Calculated properties

CaN4NaTa2 (space group P2/m, monoclinic) by r²SCAN → volume per atom 11.9 Å³ per atom
Mo6Ta2W, film with its surfaces parallel to the (100) planes, thickness ≈ 12 Å, indices referred to the ordered cell, Ti substituted for the outermost Mo by HISS+SOC → vacuum work function 3.66 eV
full-Heusler AlCo2Fe, Cd_Al center, 1/8 substitution by r²SCAN+rVV10 → density of electronic states g(E) within roughly 0.4 eV on either side of the Fermi level 0.463 states/eV per atom, spin polarization near the Fermi level -22.12 %, maximum site-projected spin moment 2.966 Bohr magnetons
CuGaO4Pd (space group Imma, orthorhombic), neutral Vac_Pd center, supercell of 28 atoms by r²SCAN → average nearest-neighbor outward relaxation at the defect site 0.175 angstrom, largest host-atom relaxation distance 0.295 angstrom
Co3CuS8 (space group R-3), Ni substituting for Co, 1 in 6 by HISS (remark: doubtful) → net magnetic moment of the simulation cell (spin only) 5 Bohr magnetons
cubic Mg3N2 by RS-DDH → calculated widest gap in the density of states around E_F 3.148 eV, calculated E_LUMO − E_HOMO 3.148 eV [lab value: band gap = 2.8 eV (anti-bixbyite)]
RuSi2Ti2 (space group P4/mbm, tetragonal) by r²SCAN → a-axis lattice constant 6.154 angstrom, lattice parameter c 3.833 angstrom, density ρ 5.788 g cm⁻³, average nearest-neighbor distance ⟨d_NN⟩ 2.453 angstrom, separation of the closest pair of atoms 2.381 angstrom
delta-CW, Se_C center, 1/18 substitution by SG4 → density of electronic states g(E) within roughly 0.4 eV on either side of the Fermi level 0.123 states/eV per atom
HgTe4Zn3 (space group Pmm2, orthorhombic), neutral Te_i center, 32-atom supercell, elemental reference states by r²SCAN → ΔE_f 2.37 eV
CuIn5Pd6 (space group C2/m, monoclinic), neutral Vac_In center (site 1 of 3), 24-atom supercell, elemental reference states by BEEF-vdW (remark: doubtful: it includes the strain energy of another functional's geometry) → ΔE_f 1.14 eV
Ta8Zn, film with its surfaces parallel to the (110) planes, thickness ~14 Å, Nb replacing the outermost Ta atoms by r²SCAN → density of electronic states g(E) within roughly 0.2 eV on either side of the Fermi level 0.900 states/eV per atom
GeSSe3Sn (space group C2/m, monoclinic) by r²SCAN+D3(BJ) → calculated widest gap in the density of states around E_F 0.330 eV, calculated E_LUMO − E_HOMO 0.330 eV
Nb3As2P (space group Imm2), (010) surface, 15.2 Å film by vdW-DF-cx → calculated E_g 0.00 eV
delafossite CuFeO2 (space group R-3m, rhombohedral) by AM05 → density of electronic states g(E) within roughly 0.4 eV on either side of the Fermi level 0.835 states/eV per atom, spin polarization near the Fermi level -19.79 %, maximum site-projected spin moment 3.658 Bohr magnetons [lab value: ordered moment = 4.4 μB (for Fe, by neutron diffraction)]
CaCuIn2 (space group Cmcm, orthorhombic), (010) slab, slab thickness = 10.6 Å by MACE-MPA-0 (machine-learned potential) → γ_surf 0.62 J m-2
LiH3N3C3O3Cl (space group R3m, rhombohedral), neutral Vac_H center, supercell of 28 atoms by r²SCAN+D3(BJ) (remark: doubtful: it relaxed to a cell whose proportions differ from the given one's by over 8%) → calculated widest gap in the density of states around E_F 3.178 eV, calculated E_LUMO − E_HOMO 1.423 eV